Calculated properties

GGA-PBE gives PtCu2Al [C2/m, No. 12] (+1% uniaxial strain along [100]) a volume of 14 Å³ per atom. PET-OMat-S (machine-learned potential) predicts that La2WS6 [R-3] (at 1.5 GPa) has a volume of 22 Å³ per atom. PBE+U gives CdMn3Ru4O12 [Im-3] a volume of 11 Å³ per atom. r²SCAN gives Nb3TaO8 [C222] (at 8 GPa) a volume of 11 Å³ per atom. PET-OMat-S (machine-learned potential) gives La2Hf2O7 pyrochlore a volume of 14 Å³ per atom. SevenNet-l3i5 (machine-learned potential) gives Sn3Si [R3m, No. 160] a volume of 32 Å³ per atom. GGA-PBE gives Sc3AlN4 [Pm, No. 6] (-1% biaxial strain in the (010) plane) a volume of 13 Å³ per atom. MACE-MPA-0 (machine-learned potential) gives Cu2InGaO4 [P-3m1] a volume of 13 Å³ per atom. GGA-PBEsol gives Sn3N4 [I-43d, No. 220] (at 15 GPa) a volume of 12 Å³ per atom. PET-MAD-S 1.6 (machine-learned potential) gives TaNbC2 [P-6, No. 174] a volume of 12 Å³ per atom. SevenNet-0 (machine-learned potential) gives WTaAg2 [Imm2, No. 44] (at 6 GPa) a volume of 17 Å³ per atom. MACE-MPA-0 (machine-learned potential) predicts that MoWO5 [I4mm, No. 107] has a volume of 19 Å³ per atom. PET-OMat-S (machine-learned potential) gives BaSrHf2O6 [P4/mmm, No. 123] (-1.5% biaxial strain in the (001) plane) a volume of 14 Å³ per atom. GGA-PBEsol predicts that perovskite SrBiO3 has a volume of 15 Å³ per atom. In the lab, it shows a volume of 15.38 Å³/atom (diffraction). GGA-PBE predicts that NbTa5IrPt [Pmm2, No. 25] has a volume of 17 Å³ per atom. SevenNet-l3i5 (machine-learned potential) predicts that GeSi3O8 [P3, No. 143] has a volume of 17 Å³ per atom. GGA-PBEsol gives Cs3ScBr6 [Fm-3m, No. 225] a volume of 42 Å³ per atom. GGA-PBE gives Sc5Mn4Si6 [Immm, No. 71] a volume of 16 Å³ per atom. rigid-ion Morse (force field) gives ZrSiO4 [P2_1/c, No. 14] a volume of 10 Å³ per atom. In experiments on ZrSiO4 (I41/amd), the volume is 10.86 Å³/atom (diffraction). DFT-LDA gives 14H-SiC [P3m1] a volume of 10 Å³ per atom. Experimentally, SiC (P3m1) has a volume of 10.35 Å³/atom (diffraction). GGA-PBEsol predicts that Ta2N [P-31m] has a volume of 13 Å³ per atom. GGA-PBEsol predicts that Li2Ta4O11 [R-3c] has a volume of 12 Å³ per atom. GFN1-xTB (tight binding) predicts that Bi2Te3 [R-3m, No. 166] has a volume of 30 Å³ per atom. Experimentally, Bi2Te3 (R-3m) has a volume of 33.95 Å³/atom (diffraction). vdW-DF2 predicts that YGaN2 [P3m1, No. 156] has a volume of 16 Å³ per atom.